With PBE+D3(BJ), we obtain for BiSbSe3 (Cm) a mean atomic volume of 26.8 Å3/atom.
Calculations on a 2D sheet of indium telluride (InTe) with HSE06@PBE yield a valence band maximum below the vacuum level of 5.77 eV.
With GFN1-xTB (tight binding), we obtain for niobium tungsten molybdenum sulfide (NbWMo₂S₈) (#25) (-1% (010) biaxial strain) (remark: doubtful: it relaxed to a cell whose proportions differ from the given one's by over 8%) a near-Fermi-level density of states (DOS, window half-width ≈ 0.4 eV) of 0.286 states/eV per atom, an E_strain of 1.828 meV per atom and a half-trace of the in-plane stress tensor (compression negative) of -1.932 GPa.
Calculations on Tl3SbO3 (R3m) with PBEsol yield a lowest zone-centre optic mode frequency (negative when imaginary) of 20.16 1/cm, a mean electronic dielectric constant ε∞ of 8.512 and a n∞ (orientational average) of 2.918.
Calculations on cotunnite-type CaH₂ with optB88-vdW yield a mean atomic volume of 11.6 Å3/atom. Experimentally, CaH2 (Pnma) has a volume of 11.98 Å³/atom (diffraction).
With PBE, we obtain for delta-TiH₂ (-2.25% (110) biaxial strain) (remark: without LO-TO splitting) a top zone-centre optical mode of 1358 1/cm.
Calculations on gadolinium nickel arsenide (GdNi₆As₄) (#187) with PBE+U yield a net magnetization of 0.65 μ_B/atom.
With PBEsol, we obtain for niobium titanium nitride (NbTiN₂) (#174) a near-Fermi-level density of states (DOS, window half-width ≈ 0.4 eV) of 0.417 states/eV per atom.
With MACE-MPA-0 (machine-learned potential), we obtain for PtNiAl3 (P3m1) (-0.8% uniaxial strain along [1-100]) an E_strain of 0.535 meV per atom and a longitudinal stress in uniaxial tension (+) or compression (−) of -1.422 GPa.
Calculations on Y2ScInN4 (C2/m) with LDA yield a CBM effective mass of 0.37 m_e.
Calculations on hafnium zirconium oxide (HfZr₂O₆) (#71) with PBE yield a ΘD (elastic) of 557.3 K.
Calculations on indium gallium aluminum phosphide (InGaAlP₃) (#156) (ε_biax = +3% in the (0001) plane, all other strains zero) with HSEsol yield a theoretical lowest direct bandgap of 1.593 eV.
Calculations on PrHg2 (P6/mmm) (+3.6% shear strain between [1-100] and [0001]) with PBE (remark: not the ground state) yield a nearest-neighbor distance averaged over all atoms of 3.099 Å, a smallest first-neighbour distance of praseodymium of 3.363 Å and a longest center-to-vertex distance in the Pr coordination polyhedron of 3.468 Å.
Calculations on Ge3Si3N8 (R-3m) with PET-OMat-S (machine-learned potential) yield a formation energy of -0.43 eV/atom.
With PBE, we obtain for lanthanum bismuth antimonide (La₄BiSb₃) (#221) (-2.25% [001] uniaxial strain, lateral dimensions fixed) an E_strain of 6.933 meV per atom and a longitudinal stress in uniaxial tension (+) or compression (−) of -2.908 GPa.
Calculations on potassium manganese nickel fluoride (K₄MnNi₃F₁₂) (#166) with PBE+U yield a highest spin magnetic moment among all atomic sites of 4.650 Bohr magnetons.
With MACE-MPA-0 (machine-learned potential), we obtain for Ca₂MgH₄Bi₂O₁₀ (#2) a bulk elastic modulus of 54 GPa.
With HSE06@PBE, we obtain for strontium bismuth oxide (SrBi₂O₆) (#162) a theoretical bandgap of 2.75 eV. In the lab, it shows an optical gap of 2.0 eV (diffuse reflectance).
With PBEsol, we obtain for niobium tungsten vanadium oxide (NbWV₂O₈) (#35) (FM ordering) a net magnetization of 0.22 μ_B/atom.
With HSE06@PBE, we obtain for Al4PAs3 (Pmm2) (+0.75% biaxial strain in the (001) plane) a theoretical bandgap of 2.00 eV.
With r2SCAN, we obtain for FeSbCl (Pmn21) (on the lattice of FeBiCl) a net magnetization of 1.03 μ_B/atom.
Calculations on MoSSe (#156) (+1% (0001) biaxial strain) with PBE+D3(BJ) yield a lattice strain perpendicular to the (0001) planes of -0.359 %.
Calculations on lanthanum scandium aluminum oxide (La₂ScAlO₆) (#123) (at 3 GPa) with PBEsol yield a CBM effective mass of 0.54 m_e.
Calculations on magnesium sulfide (MgS) (#186) with r2SCAN yield an εs of 6.3. In experiments on MgS (rock salt, Fm-3m), the static permittivity is 11.
With SCAN, we obtain for antifluorite Mg₂Sn (#225) (at 1.5 GPa) (remark: doubtful: the gap is so narrow that the bands may be crossed or inverted) a theoretical lowest direct bandgap of 1.872 eV. As measured, Mg2Sn (Fm-3m) at ambient pressure has a smallest direct gap of 1.2 eV.
With rSCAN, we obtain for Li₂Al₂SiGe₃O₁₂ (#1) (uniaxial [100] strain of +1.6%) a theoretical lowest direct bandgap of 4.317 eV.
Calculations on Ta2NbP3 (Ima2) with LDA (remark: doubtful) yield a near-Fermi-level density of states (DOS, window half-width ≈ 0.4 eV) of 0.359 states/eV per atom.
Calculations on FeWS₃Se (#156) (at 1.5 GPa) with rev-vdW-DF2 yield a near-Fermi-level density of states (DOS, window half-width ≈ 0.2 eV) of 0.525 states/eV per atom, an electron spin polarization in an energy window around EF of -41.77 % and a highest spin magnetic moment among all atomic sites of 1.500 Bohr magnetons.
Calculations on VZrTi2Si8 (Amm2) with r2SCAN yield a density of 4.412 g cm⁻³, a nearest-neighbor distance averaged over all atoms of 2.493 Å, an a-axis lattice constant of 7.139 Å, a unit-cell edge length b of 3.546 Å, a c-axis lattice parameter of 13.76 Å and a V-site bond length averaged over the 10 nearest neighbours of 2.673 Å.
With PBEsol, we obtain for magnesium cadmium zinc oxide (Mg₂CdZnO₄) (#6) (-0.8% (001) biaxial strain) an a-axis lattice constant of 5.284 Å, a unit-cell edge length b of 3.298 Å, a c-axis lattice parameter of 5.869 Å, a density of 4.715 g cm⁻³, a nearest-neighbor distance averaged over all atoms of 1.987 Å and a smallest first-neighbour distance of zinc of 1.960 Å.
With PBE, we obtain for tungsten selenide (WSe₃) (#113) a CBM effective mass of 2.56 m_e.
Calculations on magnesium zinc oxide (MgZn₆O₇) (#160) (ε_biax = +3% in the (0001) plane, all other strains zero) with PBEsol yield a harmonic average of the effective mass of holes over crystal directions of 0.473 m_e, an E_strain of 20.01 meV per atom and a half-trace of the in-plane stress tensor (compression negative) of 8.768 GPa.